DFT results

Crystal	Space group	System	Method	Remark	Result	experiment
SnSi5C6	P3m1, no. 156	N(C) center (site 3 of 6), with 5.56% nitrogen	DFT-LDA	-	computed widest band gap in the vicinity of the Fermi level 0.450 eV; computed energy separation between the highest filled and lowest empty states 0.000 eV	-
MgCd3Zn2O6	P3m1, no. 156	neutral Cd(Mg) center, supercell size: 48 atoms	r2SCAN meta-GGA	-	computed widest band gap in the vicinity of the Fermi level 0.369 eV; computed energy separation between the highest filled and lowest empty states 0.369 eV	-
Y2ZnSe4	Fd-3m, no. 227	Zr(Y) center, with 12.5% zirconium	PBEsol0	-	computed widest band gap in the vicinity of the Fermi level 0.747 eV; computed energy separation between the highest filled and lowest empty states 0.000 eV	-
K3TaNb2O9	Amm2, no. 38	-	HSE06 hybrid DFT	-	computed widest band gap in the vicinity of the Fermi level 3.386 eV; computed energy separation between the highest filled and lowest empty states 3.386 eV	-
AlGaO3	R3c, no. 161	neutral Al(Ga) center, supercell size: 40 atoms	PBE0@PBE	-	computed widest band gap in the vicinity of the Fermi level 6.700 eV; computed energy separation between the highest filled and lowest empty states 6.700 eV	AlGaO3 (alloy, R-3c): band gap 6.45 eV (film, XPS energy-loss onset)
PbSi2N4	I-42d	Sb substituting for Pb, 1 in 4	mBJ	-	computed widest band gap in the vicinity of the Fermi level 0.876 eV; computed energy separation between the highest filled and lowest empty states 0.000 eV	-
ordered AlP0.5Sb0.5	R3m, no. 160	Si(Sb) center, site fraction 1/7	GGA-PBE	-	computed widest band gap in the vicinity of the Fermi level 0.373 eV; computed energy separation between the highest filled and lowest empty states 0.000 eV	-
Sb2SSeI2	Pmc2_1, no. 26	Te(Se) center, site fraction 1/4	HSE06@PBE	-	computed widest band gap in the vicinity of the Fermi level 1.733 eV; computed energy separation between the highest filled and lowest empty states 1.733 eV	-
GaAlAs2	P-4m2	Si substituting for Al, under +2% of biaxial strain in the (001) plane, 1 in 8	r2SCAN meta-GGA	-	computed widest band gap in the vicinity of the Fermi level 0.945 eV; computed energy separation between the highest filled and lowest empty states 0.000 eV	-
Si2GeN4	P2_1/m, no. 11	-	revPBE+D3	-	computed widest band gap in the vicinity of the Fermi level 3.565 eV; computed energy separation between the highest filled and lowest empty states 3.565 eV	-
CdSnCl6	-	neutral Cl(Sn) center in a sheet, supercell size: 32 atoms	HSE06 hybrid DFT	-	computed widest band gap in the vicinity of the Fermi level 1.293 eV; computed energy separation between the highest filled and lowest empty states 0.843 eV; net spin magnetization integrated over the cell 1 μB; maximum local spin moment 0.361 μB	-
ordered In0.5Al1.5O3	R3, no. 146	-	HSE06@PBE	-	computed widest band gap in the vicinity of the Fermi level 5.203 eV; computed energy separation between the highest filled and lowest empty states 5.203 eV	-
ordered In0.25Ga0.25Al0.5N	P-42m, no. 111	at a (001) biaxial strain of +1%	r2SCAN meta-GGA	-	computed widest band gap in the vicinity of the Fermi level 2.340 eV; computed energy separation between the highest filled and lowest empty states 2.340 eV	-
CuGaSeTe	I2_12_12_1, no. 24	-	r2SCAN meta-GGA	-	computed widest band gap in the vicinity of the Fermi level 0.542 eV; computed energy separation between the highest filled and lowest empty states 0.542 eV	CuGaSeTe (I-42d): band gap 1.5 eV (film, optical transmittance and reflectance)
CoSbS	P213	neutral S vacancy, 24-atom cell	PBE0	-	computed widest band gap in the vicinity of the Fermi level 1.537 eV; computed energy separation between the highest filled and lowest empty states 1.537 eV	undoped CoSbS (Pbca): band gap 0.69 eV (polycrystal, Arrhenius slope of the intrinsic resistivity above 700 K)
ordered Si0.5Ge2.5N4	Pm, no. 6	Sb(Ge) center (site 2 of 5), with 10% antimony	DFT-LDA	doubtful: the cells may be in different spin or electronic states, so their differences needn't come from the stated change	computed widest band gap in the vicinity of the Fermi level 1.568 eV; computed energy separation between the highest filled and lowest empty states 0.000 eV	-